{"compound": "Ba3BeO3(O2)", "space_group": "P21", "method": "PBEsol", "K0 [GPa]": 53}
{"compound": "Al2CsRbTe4", "space_group": "C2/c", "method": "r2SCAN+rVV10", "V/N [Å³/atom]": 38}
{"compound": "CuMo2NbSe6", "space_group": "Cmc21", "method": "r2SCAN+rVV10", "volumetric mass density [g cm⁻³]": 6.82, "decomposition energy (negative if stable) [meV atom⁻¹]": 12, "cohesion energy [eV atom⁻¹]": 4.66}
{"compound": "Nb8O (311)", "space_group": "Fmmm", "method": "r²SCAN", "E_vac − EF [eV]": 3.8}
{"compound": "Ag2Cs2PdTe3 (001)", "space_group": "P21/m", "method": "RPBE", "remark": "relaxed again to a c axis 10% longer than its try's", "DFT (RPBE) adsorption energy for O* [eV]": 1.49}
{"compound": "La3NbO21Rb3ReTa4", "space_group": "P1", "method": "r2SCANh", "formation energy [eV atom⁻¹]": -3.0}
{"compound": "HfN2Sc", "space_group": "R-3m", "system": "O in dilute solid solution", "method": "r²SCAN", "E_sol(O_N) [eV]": -5.13, "solution energy of O on the N site at saturation [eV]": 0.66, "O_N defect relaxation volume ΔV_rel [Å3]": -0.2}
{"compound": "Ba2Cu2S5Th", "space_group": "C2/m", "method": "r²SCAN", "formation energy [eV atom⁻¹]": -1.8}
{"compound": "cubic perovskite MnO3Sr", "expt.": "MnO3Sr (4H hexagonal perovskite, P63/mmc): band gap = 2.5 eV (film, UV-Vis transmission)", "method": "r²SCAN", "calculated bandgap [eV]": 1.0}
{"compound": "Li15MnO8", "space_group": "Pm", "method": "r²SCAN", "magnetic moment [μB per atom]": 0.0}
{"compound": "BrGaS", "space_group": "Pca21", "method": "HSE06+D3", "formation energy [eV atom⁻¹]": -0.9}
{"compound": "Mo4N3", "space_group": "I4/mmm", "method": "PBEsol", "volumetric mass density [g cm⁻³]": 9.40, "decomposition energy (negative if stable) [meV atom⁻¹]": 202, "density of states at the Fermi level [per eV per atom]": 0.96}